Computed values

DFT (PBEsol) gives LaYMnRh<sub>2</sub> (space group #47) an atomic volume of 20.2 Å³/atom.
PET-OMat-S (machine-learned potential) predicts that SrPd<sub>3</sub>Li<sub>2</sub> (space group #191) has a formation energy per atom of -0.53 eV per atom.
In experiments on C16H6F4N2O2 (P21/c) at ambient pressure, the volume is 10.29 Å³/atom (100 K, diffraction). r2SCAN+D3(BJ)-ATM gives C<sub>16</sub>H<sub>6</sub>F<sub>4</sub>N<sub>2</sub>O<sub>2</sub> (space group #14) (at 2 gigapascals) an atomic volume of 9.2 Å³/atom.
DFT-LDA gives CoPt<sub>5</sub> (space group #123) an atomic volume of 14.1 Å³/atom.
SevenNet-0+D3(BJ) (machine-learned potential) predicts that InSb<sub>3</sub>S<sub>2</sub>Te<sub>4</sub> (space group #6) (biaxially strained by -1% in the (001) plane) has a strain energy E<sub>s</sub> of 0.820 meV/atom and an average in-plane normal stress (+ tensile, − compressive) of -0.465 GPa.
HSE06 hybrid DFT predicts that LiSc2BiO6 (space group R3) (-1.5% biaxial strain in the (0001) plane) has an out-of-plane strain normal to (0001) of 1.152 %.
HSE06 hybrid DFT predicts that Ru4Co2NiAl7 (space group C2/m) has a theoretical E<sub>g</sub> of 0.00 eV.
r2SCAN meta-GGA predicts that Ni2Al (space group Pnma) has a density of states within about 0.4 eV of the Fermi energy of 0.597 states/eV per atom.
HISS predicts that TiRhAuSn (space group #216) (lattice parameters set to TiRhCuSn values) has a theoretical E<sub>g</sub> of 0.00 eV.
WC gives ScZn2SbO6 (space group R3) a theoretical E<sub>g</sub> of 2.55 eV.
HSE06+D3 predicts that ZrTiSnS<sub>6</sub> (space group #146) has an atomic volume of 22.2 Å³/atom.
GFN1-xTB (tight binding) gives Nb<sub>3</sub>SnS<sub>5</sub>Se<sub>3</sub> (space group #156) (at 1 gigapascals) (remark: doubtful: it relaxed to a cell whose proportions differ from the given one's by over 8%) an atomic volume of 16.8 Å³/atom.
vdW-DF3-opt1 gives Ti<sub>4</sub>GaSn (space group #187) a density of states within about 0.2 eV of the Fermi energy of 1.021 states/eV per atom.
PBEsol+DMFT predicts that Ti<sub>2</sub>Pt<sub>2</sub>InSb (space group #122) (biaxially strained by -1.2% in the (001) plane) has a largest long-lived d-shell local moment in the paramagnetic state of 0.061 Bohr magnetons and a largest equal-time local magnetic moment of any d shell of 1.599 Bohr magnetons.
revPBE0 gives BeAs<sub>2</sub> (space group #15) (at 12 gigapascals) a theoretical minimum direct band gap of 1.761 eV.
r2SCAN meta-GGA predicts that Y<sub>4</sub>SeS<sub>3</sub> (space group #65) has an atomic volume of 21.8 Å³/atom.
r2SCAN meta-GGA predicts that BaSrPBr (space group #160) has a formation energy per atom of -1.88 eV per atom.
r2SCAN meta-GGA gives Ga<sub>3</sub>InAlN<sub>5</sub> (space group #160) (remark: doubtful) a direction-averaged hole mass m<sub>h</sub> (harmonic mean) of 0.712 mₑ.
DFT-LDA predicts that MnPd<sub>2</sub>Zn (space group #225) has an atomic volume of 13.5 Å³/atom.
r2SCAN meta-GGA predicts that In<sub>5</sub>AlP<sub>3</sub>Sb<sub>3</sub> (space group #156) has a B<sub>0</sub> of 55 GPa.
HSE06+D3 predicts that C<sub>24</sub>H<sub>15</sub>F<sub>6</sub>O<sub>8</sub>PS<sub>8</sub> (space group #2) has a theoretical E<sub>g</sub> of 0.34 eV.
HSE06 hybrid DFT predicts that Zr2RuGe2 (space group P4/mbm) has a theoretical E<sub>g</sub> of 0.00 eV.
SevenNet-0 (machine-learned potential) predicts that CaBeSbH (space group P3m1) has an elastic stiffness constant C<sub>44</sub> of 20.67 GPa, a polycrystalline Poisson's ratio ν (Hill average) of 0.342, a longitudinal sound speed in the polycrystalline material of 4.190 km/s, a polycrystalline transverse sound velocity of 2.055 km/s and a Debye temperature (elastic) of 264.8 K.
PBEsol+D3(BJ) gives SnCl2F (space group I4/mmm) (on the lattice of PbCl2F) a theoretical E<sub>g</sub> of 1.67 eV.